Calculated properties

wurtzite-stannite Cu2CdGeS4 (Pmn21) | r²SCAN | magnetic moment per atom: 0.0 μB/atom
Mn2NiZn (Fm-3m) | r²SCAN | magnetic moment per atom: 2.1 μB/atom
Na3Bi2(PO4)3 (P63/m) | HSEsol | magnetic moment per atom: 0.0 μB/atom
RbMnCu3As2 (Pnma) | r2SCAN+rVV10 (remark: the magnetic order is undecided) | magnetic moment per atom: 0.0 μB/atom
cubic Rb3Sb (Fm-3m) | HSEsol | magnetic moment per atom: 0.0 μB/atom
B2 NbRu (Pm-3m) | GGA-PBE | magnetic moment per atom: 0.0 μB/atom
ZrNbZn6 (Fm-3m) | r²SCAN | magnetic moment per atom: 0.0 μB/atom
KYZrS4 (Pmma) | r2SCAN+rVV10 | magnetic moment per atom: 0.0 μB/atom
MgMn3As2 (P-62m) | r²SCAN (remark: the magnetic order is undecided) | magnetic moment per atom: 0.5 μB/atom
TiNbVAl (F-43m) | r²SCAN | magnetic moment per atom: 0.2 μB/atom
LiAgNi2F6 (Immm) | r²SCAN | magnetic moment per atom: 0.0 μB/atom
Li2Sr2LaN3 (P3m1) | rev-vdW-DF2 | magnetic moment per atom: 0.0 μB/atom
Li10Hg2S7 (Fmm2) | LDA | magnetic moment per atom: 0.0 μB/atom
GdMg3 (Pm-3m) | GGA-PBE | magnetic moment per atom: 0.0 μB/atom
TaOsSn (F-43m) | GGA-PBE | magnetic moment per atom: 0.0 μB/atom
CsI2Br (Pnma) | r2SCAN+rVV10 | magnetic moment per atom: 0.0 μB/atom
CsCuTe2 (Pmmm) | r²SCAN | magnetic moment per atom: 0.0 μB/atom
LiY2Ni2 (P4/mbm) | r2SCAN+rVV10 | magnetic moment per atom: 0.0 μB/atom
AsI3 (P21/c) | r2SCAN+D4 | magnetic moment per atom: 0.0 μB/atom
Pd3CuSn8 (Pm-3m) | r²SCAN | magnetic moment per atom: 0.0 μB/atom
MnO (P-43m) | r2SCAN+U | magnetic moment per atom: 1.2 μB/atom
GdNiO3 (Pnma) | GGA-PBE | magnetic moment per atom: 1.6 μB/atom [lab value: saturation moment per atom = 1.5 μB (powder, in a saturating field, 2 K, magnetization to 14 T)]
Y2Be2O5 (C2/c) | r²SCAN | magnetic moment per atom: 0.0 μB/atom
Hf4SnB2Te (P-6m2) | r²SCAN | magnetic moment per atom: 0.0 μB/atom